formula & symmetry & case & method & remark & atomic volume [Å3/atom] & measured \\
\hline
FePd & R-3m, #166 & (10-10) plane strained biaxially by -1% & MEAM (force field) & - & 13.5 & - \\
SrSnTi$_{2}$O$_{6}$ & P4/mmm, #123 & - & GGA-PBE & - & 12.4 & - \\
ordered In$_{0.75}$Ga$_{0.25}$P & P-43m, #215 & (111) plane strained biaxially by +1.2% & GGA-PBE & - & 25.4 & - \\
Ge$_{2}$SiN$_{4}$ & I-42d, #122 & (001) plane strained biaxially by -3.6% & PET-OMat-S (machine-learned potential) & - & 10.6 & - \\
In$_{2}$GaN$_{3}$ & Pm, #6 & uniaxial [010] strain of -1.2% & GFN1-xTB (tight binding) & - & 15.6 & - \\
Sc$_{2}$AgCuCl$_{8}$ & P-4, #81 & - & SevenNet-l3i5 (machine-learned potential) & - & 30.5 & - \\
Y$_{2}$ScInN$_{4}$ & R3m, #160 & - & GGA-PBE & - & 13.6 & - \\
HfTiSi2 & P21/m & +1.6% biaxial strain in the (001) plane & CHGNet 0.3.0 (machine-learned potential) & - & 16.3 & - \\
SrCaPt$_{6}$O$_{8}$ & Pm-3, #200 & - & GGA-PBE & - & 12.7 & - \\
Ti$_{3}$TaSi$_{8}$ & Cm, #8 & uniaxial [010] strain of +3.6% & SevenNet-l3i5 (machine-learned potential) & - & 14.7 & - \\
MnFeGa$_{4}$O$_{8}$ & F-43m, #216 & uniaxial [110] strain of -1.2% & GGA-PBEsol & not the ground state & 10.6 & - \\
ordered Ti$_{0.5}$Zr$_{0.5}$Se$_{2}$ & R-3m, #166 & at 10 GPa & GGA-PBEsol & - & 18.3 & Ti0.5Zr0.5Se2 (P2/m) at ambient pressure: volume = 23.13 Å³/atom (diffraction) \\